First-principles data

rhombohedral KYF4 (R-3m) / PBE0 / calculated minimum direct energy gap 9.978 eV
monoclinic BiSb3S2Te4 (Cm) / PBE+D3(BJ) / unit-cell parameter a 7.234 Å / b-axis length 4.180 Å / c 19.38 Å
orthorhombic BaSrHf2O6 (Cmcm) / DFT-PBE / electron effective mass 0.55 m_0
GeSi4C (Imm2) / SevenNet-0 (machine-learned potential) (remark: doubtful: it relaxed to a cell whose proportions differ from the given one's by over 8%) / volume 16.4 Å³ per atom
HfMo2TiO8 (P2/m) / SCAN (remark: doubtful: it includes the strain energy of another functional's geometry) / formation energy per atom -2.80 eV atom⁻¹
monoclinic WMoS2Se2 (Cm), 2D slab, 2 layers / PBE0@PBE / calculated E_gap 2.28 eV; vs measured: WMoS2Se2 (alloy, P63/mmc): optical gap 1.74 eV (nanostructure, UV-Vis absorbance)
cubic LaB6 (Pm-3m), (110)-oriented surface, 11.8 Å film / DFT-PBE / ⟨dNN⟩ 1.866 Å / separation of the film's two opposite outermost atomic planes 10.53 Å / closest atom–atom distance 1.660 Å
trigonal WVS2Se2 (P3m1), As replacing S (As_S) (next to 3 W), 12.5% As / vdW-DF-C09 / D(E) averaged from about 0.4 eV below to about 0.4 eV above EF 0.442 states/eV per atom / spin polarization P close to the Fermi level -14.55 % / net spin magnetization integrated over the cell 2.556 μB / highest spin moment of any atom 0.681 μB